ZrV2Te4 [C2/m] | AM05 | N(E) within ~0.2 eV of EF: 0.890 states/eV per atom | maximum site-projected spin moment: 1.684 μB
ordered LiCdP0.5Sb0.5 [R3m] | r2SCAN | B0: 49 GPa
Li2MnSiSe4 [I-4] | mBEEF | maximum site-projected spin moment: 4.425 μB
TiNb4 [I4/m] | PBEsol | N(E) within ~0.2 eV of EF: 1.573 states/eV per atom
SrO2 [Pnma], at 10 GPa | PBEsol | volume per atom: 12.6 A^3/atom [measured: SrO2 (I4/mmm) at ambient pressure: volume 13.76 Å³/atom (diffraction)]
MnNi6In [P4/mmm], on the lattice of MnPd6In | WC | N(E) within ~0.2 eV of EF: 1.151 states/eV per atom | spin polarization near EF: -41.77 % | maximum site-projected spin moment: 3.455 μB
Li7Cu [Pmmm] | LDA | calculated band gap: 0.00 eV
ordered YAs0.5P0.5 [P4/mmm] | MS-B86bl | N(E) within ~0.2 eV of EF: 0.074 states/eV per atom
Si5S6 [C2/m], +1.6% uniaxial strain along [100] | r2SCAN | cell length a: 6.333 Å | density: 2.722 g/cc | mean transverse strain ε_trans: 0.197 %
ZrCo5NiGe6 [Cmm2], -1% biaxial strain in the (010) plane | r2SCAN | volume per atom: 12.9 A^3/atom
Ca2BiNbO6 [C2/m] | r2SCAN | volume per atom: 14.0 A^3/atom
ScAsS [P4/nmm] | PET-OMat-S (machine-learned potential) | B0: 89 GPa
YFeGa5 [P4/mmm] | r2SCAN (remark: doubtful: it includes the strain energy of another functional's geometry) | formation energy per atom: -0.35 eV/atom
C7H10O5 [P21], at 3 GPa | rVV10 (remark: without LO-TO splitting) | maximum zone-center phonon frequency (no LO-TO splitting): 3132 cm⁻¹
Ir5Cu [P4/mmm] | LAK | calculated band gap: 0.00 eV
ordered MgMnS1.5Te0.5 [R3m] | HSE06 | maximum site-projected spin moment: 4.540 μB
C10H6Cl2AuI4N2 [P-1], -3% biaxial strain in the (001) plane | r²SCAN+D3(BJ) | volume per atom: 17.5 A^3/atom
MgSnP2O8 [C2/m], -1% biaxial strain in the (010) plane | r2SCAN (remark: doubtful) | directionally averaged hole effective mass (harmonic mean): 2.008 m0
Li2MgSiS4 [I-4], +2% biaxial strain in the (001) plane, other dimensions held | B1WC | calculated Eg^dir: 4.703 eV
Ta2CrOs [P4/mmm] | OFR2 | formation energy per atom: -0.30 eV/atom
BaPt2BiSb [P21/m], on the lattice of BaAu2BiSb | r2SCAN | mean nearest-neighbour (NN) spacing: 2.909 Å | average distance from the Pt site to the atoms in its nearest-neighbour shell: 2.908 Å
Cd2GeSe4 [Aem2] | PBEsol | volume per atom: 25.9 A^3/atom
ordered HgTl2Se0.5S0.5 [P2/m] | PBEsol | volume per atom: 28.5 A^3/atom
Na2PtS2 [Immm] | PET-OMAD-S+D3(BJ) (machine-learned potential) | volume per atom: 18.4 A^3/atom
MgCdHg4Se2Te4 [C2] | r2SCAN (remark: doubtful) | directionally averaged hole effective mass (harmonic mean): 0.719 m0
CoAu6In2 [C2/m] | BLYP | net magnetic moment μ: 0.18 μ_B/atom
VWMoPd [P4/nmm] | SOGGA | N(E) within ~0.4 eV of EF: 0.721 states/eV per atom
Ni4In3Sn3 [P2/c] | PET-OMat-S (machine-learned potential) | formation energy per atom: -0.13 eV/atom
PbAg2S2 [I41/amd] | SevenNet-0 (machine-learned potential) | volume per atom: 24.3 A^3/atom
C16H12N2O8PtS4 [P-1], at 2 GPa | HSE06+D3(BJ) (remark: doubtful: the cell isn't fully relaxed) | volume per atom: 10.2 A^3/atom [measured: C16H12N2O8PtS4 (P-1) at ambient pressure: volume 11.49 Å³/atom (173 K, diffraction)]
TiPt2Se5Te [Cm] | LAK | calculated Eg^dir: 0.431 eV
Sn3VSe3Te5 [P3m1] | rev-vdW-DF2 | N(E) within ~0.4 eV of EF: 0.640 states/eV per atom | spin polarization near EF: 16.19 % | maximum site-projected spin moment: 1.601 μB